DFT results

Task: estimate the PET-OMat-S+D3(BJ) (machine-learned potential) result for ScYB₂S₆ (space group R3̄).
Answer: bulk modulus 74 GPa

Q: What does rev-vdW-DF2 give for ZnPbSe₂ (space group P6̄m2)?
A: The calculated smallest direct gap is 0.225 eV.

Task: estimate the DFT-LDA result for In₂NiCo (space group P4/mmm).
Answer: density of states within about 0.2 eV of the Fermi level 0.623 states/eV per atom, mean Fermi velocity 4.159 10⁵ m/s, spin polarisation near the Fermi level -5.37 % and largest spin moment on one atom 0.466 μB

Q: What does DFT (PBEsol) give for Sr₂BN₂Br (space group R3̄m) ((0001) plane strained biaxially by -1%)?
A: The energy relative to the unstrained cell is 1.368 meV/atom and the mean in-plane stress, positive in tension is -0.983 GPa.

Task: estimate the DFT (PBEsol) result for Ge₃Si₃N₈ (space group P6̄) ((0001) plane strained biaxially by -2.25%, remaining dimensions unchanged).
Answer: electron effective mass 0.39 electron masses

Task: estimate the DFT-LDA result for eskolaite (chromic oxide).
Answer: largest spin moment on one atom 2.282 μB
As measured, it has an ordered moment of 2.76 μB (corundum, for Cr, extrapolated to 0 K).

Q: What does r2SCAN meta-GGA give for NbZn2 (space group Fd-3m)?
A: The lowest optical phonon at the zone centre (negative if imaginary) is 106.6 cm⁻¹.

Q: What does DFT (PBE) give for Co2HgCd (space group Fm-3m) (remark: not the ground state)?
A: The density is 11.45 g/cm³, the mean distance to the nearest neighbour is 2.727 Å, the lattice constant a is 6.298 Å and the mean distance from the Co site to its 8 nearest neighbours is 2.727 Å.

Q: What does PBE+D3(BJ) give for Ga₂InN₃ (space group P3m1)?
A: The calculated band gap is 0.48 eV.

Task: estimate the r2SCAN+rVV10 result for SnGeO2 (space group Cm) (remark: doubtful: it includes the strain energy of another functional's geometry).
Answer: formation energy -1.12 eV per atom

Q: What does DFT (PBEsol) give for VCuOTe (space group P4/nmm) ((001) plane strained biaxially by +1%)?
A: The density of states within about 0.2 eV of the Fermi level is 0.565 states/eV per atom, the spin polarisation near the Fermi level is 75.15 %, the largest spin moment on one atom is 2.022 μB, the energy relative to the unstrained cell is 1.755 meV/atom and the mean in-plane stress, positive in tension is 1.810 GPa.

Task: estimate the GW (G0W0 from PBE) result for monoclinic hafnium dioxide (space group P2₁/c).
Answer: calculated smallest direct gap 5.803 eV
Experiment gives it a smallest direct gap of 5.61 eV (monoclinic, powder, 300 K, diffuse reflectance).

Q: What does HSE06@PBE give for LiCs3BrICl2 (space group P4/mmm)?
A: The calculated smallest direct gap is 4.441 eV.

Task: estimate the PW91 result for GaAuTe₂ (space group R3m).
Answer: density of states within about 0.2 eV of the Fermi level 0.275 states/eV per atom

Task: estimate the DFT (PBE) result for defect chalcopyrite zinc selenogallate ((001) plane strained biaxially by -1%).
Answer: electron effective mass 0.14 electron masses

Task: estimate the PET-OMat-S (machine-learned potential) result for Pb₅C₄Ge (space group Imm2).
Answer: bulk modulus 67 GPa

Q: What does r2SCAN meta-GGA give for CrNb3S6 (space group P6322)?
A: The magnetic moment is 0.30 μB per atom.
Measurements on CrNb3S6 (P6322) find a saturation moment per atom of 0.27 μB (magnetometry).

Q: What does DFT (PBE) give for NaNbO3 (space group R3c) (+0.75% uniaxial strain along [0001])?
A: The volume is 12.4 Å³ per atom.
When unstrained NaNbO3 (R3c) is measured, the volume is 11.93 Å³/atom (84 K, diffraction).

Task: estimate the DFT (PBE) result for Y2GeO5 (space group C2/c) (+1.6% biaxial strain in the (001) plane, other dimensions held).
Answer: energy relative to the unstrained cell 5.443 meV/atom and mean in-plane stress, positive in tension 3.990 GPa

Q: What does DFT (PBEsol) give for WTiN (space group Pmn21)?
A: The density of states within about 0.2 eV of the Fermi level is 0.494 states/eV per atom, the Drude plasma energy (mean over directions) is 4.644 eV and the resistivity times mean free path, ρλ (mean over directions) is 10.89 10⁻¹⁶ Ω m².

Q: What does r2SCAN meta-GGA give for matlockite-type BaFCl (space group P4/nmm) (at 1 GPa)?
A: The change in volume is -1.979 %.

Task: estimate the DFT-LDA result for InGa3N4 (space group Cm) (-3% biaxial strain in the (100) plane).
Answer: volume 11.5 Å³ per atom

Task: estimate the PBE+D3(BJ) result for SnHfS₂Se₂ (space group P3m1) ((0001) plane strained biaxially by -1.2%).
Answer: volume 23.1 Å³ per atom

Task: estimate the PBE+D3(BJ) result for wurtzite aluminium nitride.
Answer: volume 10.4 Å³ per atom
When it is measured, the volume is 10.43 Å³/atom (diffraction).

Q: What does rev-vdW-DF2 give for α-molybdenum(IV) telluride ((0001) plane strained biaxially by +4.5%) (remark: without LO-TO splitting)?
A: The highest zone-center phonon is 275 cm⁻¹.
In experiments on unstrained MoTe2 (P63/mmc), the highest zone-centre phonon is 290 cm⁻¹ (micro-Raman).

Task: estimate the DFT (PBEsol) result for TiZrCa₂O₆ (space group P4/mmm) (remark: doubtful: it includes the strain energy of another functional's geometry).
Answer: formation energy -3.20 eV per atom

Task: estimate the MACE-MPA-0+D3(BJ) (machine-learned potential) result for gallium orthovanadate (space group Cmmm) (remark: without LO-TO splitting).
Answer: highest zone-center phonon 757 cm⁻¹

Q: What does PBE0 give for SC16 aluminium arsenide?
A: The calculated smallest direct gap is 1.767 eV.
When AlAs (zincblende, F-43m) is measured, the smallest direct gap is 2.95 eV (300 K).

Task: estimate the DFT (PBEsol) result for MoWGeSi₃ (space group Amm2) (uniaxially strained by +2% along [100]).
Answer: calculated band gap 0.00 eV

Task: estimate the r2SCAN meta-GGA result for Mo₃TiN₄ (space group P6̄m2) ((112̄0) plane strained biaxially by +3%).
Answer: lattice constant a 2.901 Å, lattice constant c 11.67 Å, density 7.834 g/cm³, mean distance to the nearest neighbour 2.157 Å, shortest distance from N to its first shell of neighbours 2.130 Å and longest distance from N to its first shell of neighbours 2.322 Å

Q: What does HSE06 hybrid DFT give for AlInN₂ (space group R3̄m)?
A: The calculated smallest direct gap is 3.272 eV.
In experiments on Al0.5In0.5N (alloy, wurtzite, P63mc), the optical gap is 2.56 eV (film, sputtered on sapphire, degenerate n-type 10^20-10^21 cm-3, Burstein-Moss shifted).

Q: What does PBE+D3(BJ) give for demicheleite-(Br) (bismuth sulfide bromide) (uniaxial ε_[010] = +3.6%, ε⊥ = 0)?
A: The electron effective mass is 0.41 electron masses.